r²SCAN run on spodumene (LiAlSi2O6) finished: r2SCAN high-frequency relative permittivity = 2.76
r2SCAN+rVV10 run on BaCu6As2 (P4/mmm, tetragonal) finished: formation energy = -0.33 eV atom⁻¹
the Bethe-Salpeter equation (on r2SCAN's bands) run on KSiBO4 (P63, hexagonal), gap: HSE06 finished: S1 exciton binding energy (BSE) = 0.965 eV, singlet–triplet energy gap ΔEST = 108.9 meV
r²SCAN run on SrPd2AuSi2 (Cmmm, orthorhombic) finished: cell volume per atom = 18.3 Å³ per atom
r²SCAN run on L12 PdCu3 (Pm-3m, cubic) finished: mass per unit volume = 9.96 g/cc, energy above the lowest-energy combination of other phases = -20 meV per atom, E_coh = 4.04 eV atom⁻¹, density of states at the Fermi energy = 0.37 per eV per atom
r2SCAN+rVV10 run on Zn4(ClO4)(NO3)7 (P3, trigonal) finished: formation energy = -0.56 eV atom⁻¹
r²SCAN run on ordered Zr0.5Ti0.5S (P-6m2, hexagonal) finished: mass per unit volume = 5.14 g/cc, energy above the lowest-energy combination of other phases = 21 meV per atom, E_coh = 5.80 eV atom⁻¹, density of states at the Fermi energy = 0.10 per eV per atom
rev-vdW-DF2 run on K2GeBr6 (Fm-3m, cubic) finished: formation energy = -1.08 eV atom⁻¹
the RPA on formation and cohesion (on PBE's orbitals) run on WC-type NbN finished: formation energy in the random phase approximation = -1.22 eV atom⁻¹, RPA cohesive energy = 7.02 eV atom⁻¹; vs experiment: NbN (phase not stated): formation enthalpy -56.2 kcal/mol (298 K), cohesive energy 7.51 eV per atom
HSE run on GaAsO3 (R-3, rhombohedral) finished: computed Eg^dir = 5.16 eV
GGA-PBE run on Ta3Mn3B2C (P-62m, hexagonal) finished: bulk modulus = 299 GPa
HSE run on Rb2ZrAs2 (Ibam, orthorhombic) finished: computed Eg^dir = 1.21 eV, mass per unit volume = 3.66 g/cc, energy above the lowest-energy combination of other phases = -40 meV per atom
HSE run on hexagonal K3Bi (P63/mmc, hexagonal) finished: computed Eg^dir = 0.54 eV
an independent-particle absorption spectrum (r2SCAN, shifted to HSE06's gap) run on MgIn2SiP4 (Pmn21, orthorhombic), gap: HSE06, wavelength: 589, thickness: 500 finished: computed optical absorption edge minus bandgap = 0.13 eV, variation of the optical absorption onset with polarisation = 0.12 eV, absorption coefficient at 589 nm = 0.00 per μm, theoretical maximum solar cell efficiency for a film 500 nm thick = 11.3 %, n at 589 nm = 3.18, birefringence value (Δn) at λ = 589 nm = 0.077
r2SCAN+rVV10 run on Ba3IrBr3 (Pm-3m, cubic) finished: formation energy = -1.64 eV atom⁻¹
r2SCAN+U run on FeO(OH) (P213, cubic) finished: cell volume per atom = 7.9 Å³ per atom; vs experiment: FeO(OH) (Cmc21): volume 9.32 Å³/atom (diffraction)
HSE run on LiAcTeF2 (R3m) finished: cell volume per atom = 20.2 Å³ per atom
r2SCAN+rVV10 run on Sr4FeO5 (C2, monoclinic) finished: formation energy = -2.61 eV atom⁻¹
r²SCAN run on NaCaCrH6 (F-43m, cubic) finished: cell volume per atom = 10.5 Å³ per atom
PBEsol+DMFT at 600 K run on CrRuCl6 (R-3, rhombohedral), double counting: following, kelvin: 600 finished: magnetic-ion contribution to the states at the poorer edge of that gap = 0.0 %
r²SCAN run on LiCu3V4O12 (R3, rhombohedral) finished: formation energy = -2.07 eV atom⁻¹
r²SCAN run on Ti3Ge (Cmcm, orthorhombic) finished: computed bandgap energy = 0.00 eV
PBE0 run on TlAlF6 (R-3, rhombohedral) finished: computed bandgap energy = 6.32 eV
r2SCAN+D4 run on GeAs (C2/m, monoclinic) finished: mass per unit volume = 4.94 g/cc, density of states at the Fermi energy = 0.046 per eV per atom; vs experiment: density 5.37 g/cm³ (SiAs type, directly measured density)